GGA-PBE predicts that monoclinic MgZnGeO4 (No. 12) has a volume of 11.5 Å³/atom.
GGA-PBE gives zinc-blende InAs (No. 216) a volume of 29.6 Å³/atom. Measurements on it find a volume of 27.79 Å³/atom (diffraction).
GGA-PBEsol predicts that trigonal Al2InGa3As6 (No. 157) has a volume of 23.5 Å³/atom.
WC gives L10 PdAu (No. 123) a volume of 15.9 Å³/atom.